Within r²SCAN, MgTaPdAu (space group P4mm) is found to have a mass density of 12.74 g/cm^3, an average nearest-neighbor distance of 2.794 Å, a unit cell dimension a of 2.937 Å, a unit-cell edge length c of 7.682 Å and an average distance from the Pd site to its 12 nearest neighbors of 2.836 Å. tetragonal H₈Si (space group I4̄m2) (external pressure of 1 GPa) was studied in DD-RSH-CAM, where its theoretical E_g (direct) equals 10.93 eV. Within MS-PBEl, rhombohedral C₃Sn₂Ta₅ (space group R3̄m) is found to have a D(E) averaged from about 0.2 eV below to about 0.2 eV above E_F of 0.453 states/eV per atom. Within MACE-MPA-0 (machine-learned potential), rhombohedral BiCa₂I (space group R3̄m) is found to have a Voigt–Reuss–Hill shear modulus of 9.83 GPa, a VRH-averaged elastic modulus E of 25.88 GPa, a C11 of 39.50 GPa, a C12 of 19.66 GPa, a C13 of 14.30 GPa and a C33 of 36.72 GPa. Within r2SCAN+D3(BJ), triclinic C₁₀H₅ClF₂N₂OS (space group P1̄) is found to have an average volume per atom of 11 Å³/atom. In the lab, it shows a volume of 12.41 Å³/atom (296 K, diffraction). Within r²SCAN, trigonal Bi₃Sb₂ScSe₉ (space group P3m1) is found to have an orientationally averaged effective hole mass (harmonic average) of 0.902 m₀. Within rVV10, triclinic C₆H₁₀INO₂ (space group P1̄) (external pressure of 4 GPa) is found to have an average volume per atom of 8 Å³/atom. As measured, C6H10INO2 (P-1) at ambient pressure has a volume of 10.57 Å³/atom (293 K, diffraction). MoSiC2 (space group P-4m2) (at 5 GPa) was studied in r²SCAN, where its D(E) averaged from about 0.2 eV below to about 0.2 eV above E_F equals 0.686 states/eV per atom and its average electron speed at the Fermi level equals 3.824 10⁵ m/s. ScAgIn2 (space group Pm-3m) was studied in PBEsol, where its E_form equals -0.2 eV atom⁻¹. hexagonal C₂SSnTa₄ (space group P6̄m2) was studied in mBEEF, where its D(E) averaged from about 0.2 eV below to about 0.2 eV above E_F equals 0.351 states/eV per atom. Within HSE06, tetragonal CaGe₂Mg₂ (space group I4/mmm) (lattice parameters set to BaMg₂Ge₂ values) is found to have a D(E) averaged from about 0.2 eV below to about 0.2 eV above E_F of 0.217 states/eV per atom. Within r2SCAN+SOC, trigonal HfP₂Sb₂Zr₃ (space group P3m1) (-1.5% biaxial strain parallel to (101̄0)) is found to have a D(E) averaged from about 0.2 eV below to about 0.2 eV above E_F of 0.232 states/eV per atom.